Calculated properties

TiRhCu<sub>4</sub> (space group F-43m, no. 216), Nb at the Ti position, 1 out of 4 by HSE06 => substitution energy E<sub>sub</sub> 0.16 eV
Na<sub>2</sub>PtS<sub>2</sub> (space group Cmc2<sub>1</sub>, no. 36), Cl at the S position (7-fold site), 1 out of 12 by AM05 => total magnetization of the cell 0.999 μ_B, maximum local spin moment 0.210 μ_B
Pt<sub>2</sub>B (space group P6<sub>3</sub>/mmc, no. 194), Ti at the Pt position, 1 out of 16 by LAK => average DOS within approximately ±0.4 eV of the Fermi level 0.456 states/eV per atom
(010) PdAg<sub>4</sub>Sn surface (space group C2/m, no. 12), 4.3 Å thick layer by r2SCAN+SOC (remark: doubtful: it includes the strain energy of another functional's geometry) => surface energy γ 0.90 J/m^2
IrRhPd (space group P-3m1, no. 164) by PET-OMat-S (machine-learned potential) => stiffness matrix element C44 80.87 GPa, ν<sub>VRH</sub> 0.297, v<sub>L</sub> (polycrystal) 4.984 km s⁻¹, transverse elastic wave velocity in the polycrystal 2.678 km s⁻¹, Debye temperature from elastic constants 364.4 K
strontium hafnium oxide (SrHfO<sub>3</sub>) (space group R-3, no. 148), neutral Sr vacancy defect, cell size N<sub>atoms</sub> = 30 by r²SCAN (remark: doubtful) => total magnetization of the cell 1.997 μ_B
MoInO4 (space group Cmmm), (010) surface, 13.6 Å film by HSE06 (remark: doubtful: it includes the strain energy of another functional's geometry) => surface energy γ 0.73 J/m^2
Cs<sub>2</sub>KIrO<sub>6</sub> (space group Fm-3m, no. 225), Cl at the O position, 1 out of 24 by r²SCAN => ⟨d<sub>NN</sub>⟩ at the dopant site 2.540 angstrom, ΔV/V (per-atom volumes) 4.778 %
Nb<sub>5</sub>Mo (space group Cmmm, no. 65) by PBEsol => unit-cell edge length a 3.238 angstrom, unit cell dimension b 13.62 angstrom, c 4.640 angstrom, density ρ 9.101 g/cm^3, mean nearest-neighbour distance 2.756 angstrom, shortest interatomic distance 2.733 angstrom
Mo<sub>2</sub>SeTe<sub>3</sub> (space group P2/m, no. 10), I at the Se position, 1 out of 4 by LDA (remark: doubtful: it includes the strain energy of another functional's geometry) => substitution energy E<sub>sub</sub> 0.66 eV
Sr2ScRuO6 (space group R-3) by r2SCAN+D3(BJ) (remark: not the ground state) => maximum local spin moment 1.765 μ_B [experimental value: Sr2ScRuO6 (P21/c): ordered moment 1.97 μB (for Ru, 3 K, neutron powder diffraction)]
(110) Ba<sub>2</sub>Ti<sub>3</sub>Se<sub>8</sub> surface (space group C2/m, no. 12), 6.6 Å thick layer by sX-LDA => calculated direct gap E<sub>g</sub>,dir 1.234 eV
Mg<sub>2</sub>GaAl<sub>2</sub>InO<sub>8</sub> (space group Cm, no. 8) by WC (remark: doubtful: it includes the strain energy of another functional's geometry) => heat of formation -2.51 eV/atom
SbTe (space group P-3m1, no. 164), Mn at the Sb position (site 1 of 3), 1 out of 18 by r2SCAN+D3(BJ) (remark: doubtful: the moment doesn't fit the electron count, so bands are partly filled on this k-mesh) => total magnetization of the cell 4.223 μ_B, maximum local spin moment 4.463 μ_B
RuNi<sub>2</sub>Al<sub>3</sub> (space group P4/mmm, no. 123) by PBEsol => average DOS within approximately ±0.2 eV of the Fermi level 0.369 states/eV per atom, isotropic shear modulus μ (Hill approximation) 100.6 GPa, E<sub>VRH</sub> 255.5 GPa, stiffness matrix element C11 271.0 GPa, stiffness matrix element C12 150.8 GPa, stiffness matrix element C13 124.9 GPa
Au<sub>7</sub>Ag<sub>2</sub>In<sub>2</sub> (space group C2/m, no. 12) by r²SCAN => average DOS within approximately ±0.4 eV of the Fermi level 0.278 states/eV per atom